First-principles data

When Ru2Pt [No. 164] is calculated with DFT-PBE, the density is 15.24 g/cm³, the mean distance to the nearest neighbour is 2.637 Å, the lattice constant a is 2.725 Å, the lattice constant c is 6.730 Å and the mean distance from the Pt site to its 12 nearest neighbours is 2.770 Å.
We ran GW (G0W0 from PBE) on wurtzite ZnS [No. 186] (ε_biax = -1.5% in the (0001) plane) and found that its computed band gap is 3.22 eV. As measured, unstrained ZnS (2H, P63mc) has a band gap of 3.91 eV (2 K, gap at Gamma).
When Ba2ZrTiO6 [No. 25] (-3% equibiaxial strain in (001), other strain components zero) is calculated with DFT-PBEsol, the mean in-plane stress, positive in tension is -14.31 GPa.
We ran DFT (r2SCAN) on Ta2S5 [Pbam] and found that its volume is 26.4 Å³/atom.
When CdCl2 [No. 166] is calculated with DFT (LDA), the volume is 23.4 Å³/atom. As measured, CdCl2 (R-3m) has a volume of 24.94 Å³/atom (diffraction).
When Ge3As4 [No. 176] is calculated with DFT-PBE, the volume is 27.9 Å³/atom.
We ran MEAM (force field) on rock-salt TiC [Fm-3m] (+3% biaxial strain in the (111) plane, other dimensions held) and found that its energy relative to the unstrained cell is 32.05 meV/atom and its mean in-plane stress, positive in tension is 14.81 GPa.
When SnSi2O6 [No. 5] (ε_biax = -1.2% in the (100) plane) is calculated with rigid-ion Morse (force field), the energy relative to the unstrained cell is 0.701 meV/atom and the mean in-plane stress, positive in tension is -0.650 GPa.
We ran MACE-MPA-0 (machine-learned potential) on HfMoCN [No. 160] and found that its elastic constant C44 is 130.9 GPa, its Poisson's ratio (Hill average) is 0.296, its longitudinal speed of sound in a polycrystal is 5.906 km/s, its transverse speed of sound in a polycrystal is 3.177 km/s and its elastic Debye temperature is 474.5 K.
When SnGeSi2O8 [No. 71] is calculated with DFT-PBEsol, the hole mass (harmonic mean over directions) is 1.311 m_e.
When Ca5Cr2Hg [No. 72] is calculated with DFT-PBE, the formation energy is 0.14 eV/atom.
We ran AM05 on CdO [No. 216] and found that its elastic Debye temperature is 217.9 K. In the lab, CdO (Fm-3m) shows a Debye temperature of 450 K.
We ran DFT (LDA) on SnSi2 [P6/mmm] (remark: doubtful: it includes the strain energy of another functional's geometry) and found that its energy relative to the P3m1 structure is 227.9 meV/atom.
When GeBiSbTe4 [No. 119] is calculated with MACE-MPA-0 (machine-learned potential) (remark: without LO-TO splitting), the highest zone-center phonon is 122 cm-1.
When Y2O3 [No. 167] (ε_biax = +1.5% in the (0001) plane) is calculated with DFT-PBE, the electron effective mass is 0.50 m_e.
We ran PBE+D3(BJ) on WMoO2S2 [No. 187] (ε_biax = -1% in the (0001) plane) and found that its density of states within about 0.2 eV of the Fermi level is 0.105 states/eV per atom, its energy relative to the unstrained cell is 4.374 meV/atom and its mean in-plane stress, positive in tension is -4.594 GPa.
We ran rev-vdW-DF2 on TaNbP2 [No. 25] ([001]–[010] shear strain: +1.8%) (remark: doubtful) and found that its mean Fermi velocity is 3.155 10⁵ m/s.
When Fe7O8 [No. 166] (-4.5% uniaxial strain parallel to [0001]) is calculated with DFT (LDA), the density of states within about 0.4 eV of the Fermi level is 0.876 states/eV per atom, the spin polarisation near the Fermi level is -6.18 % and the largest spin moment on one atom is 3.293 μB.
When WReS4 [No. 187] is calculated with LDA (VWN), the density of states within about 0.2 eV of the Fermi level is 0.590 states/eV per atom, the spin polarisation near the Fermi level is 8.14 % and the largest spin moment on one atom is 0.233 μB.
We ran SevenNet-l3i5 (machine-learned potential) on SrCaTi2O6 [No. 123] and found that its volume is 12.0 Å³/atom.
We ran r2SCAN+rVV10 on CaZnO2 [No. 115] and found that its formation energy is -2.32 eV/atom.
We ran hybrid DFT (HSE06) on PtPdTe4 [No. 14] (+1.2% uniaxial strain parallel to [001]) and found that its computed band gap is 0.00 eV.
We ran HSE06@PBE on 1T-SnSe2 [P-3m1] and found that its computed smallest direct gap is 1.463 eV. Experimentally, it has a smallest direct gap of 1.62 eV (CdI2 type (C6), direct transition, optical absorption).
When NiAg [No. 166] is calculated with MACE-MPA-0 (machine-learned potential), the lowest optical phonon at the zone centre (negative if imaginary) is 95.80 cm⁻¹.
When wurtzite LiCl (under 1 GPa pressure) is calculated with DFT-PBE, the computed smallest direct gap is 6.076 eV. In the lab, LiCl (rock-salt, Fm-3m) at ambient pressure shows a band gap of 9.5 eV (approximate).
We ran DFT-PBE on LiAlSn2O6 [R3] (remark: doubtful: it includes the strain energy of another functional's geometry) and found that its formation energy is -1.97 eV/atom.
When Rb8SnGeS8 [No. 216] (+1.5% uniaxial strain parallel to [001]) is calculated with MACE-MPA-0 (machine-learned potential), the energy relative to the unstrained cell is 0.388 meV/atom and the uniaxial stress, positive in tension is 0.227 GPa.
When hexagonal WO3 [P6/mmm] (+1.6% uniaxial strain along [0001], other dimensions held) is calculated with DFT-PBEsol, the mean distance to the nearest neighbour is 1.913 Å, the shortest distance from W to its first shell of neighbours is 1.906 Å and the longest distance from W to its first shell of neighbours is 1.935 Å.
We ran rVV10 on SnGe7SSe7 [No. 6] (+1.5% uniaxial strain parallel to [001]) (remark: doubtful) and found that its electron effective mass is 0.32 m_e.
We ran hybrid DFT (HSE06) on K3NaTe2O6 [No. 147] (-3.6% equibiaxial strain in (0001), other strain components zero) and found that its computed band gap is 4.73 eV.
When Al2AsP [P3m1] (+1.5% biaxial strain in the (10-10) plane) is calculated with DFT-PBE, the computed band gap is 1.51 eV.
When Ag2CrI6O18 [No. 148] is calculated with PBE+U, the lattice constant a is 10.96 Å and the lattice constant c is 12.00 Å.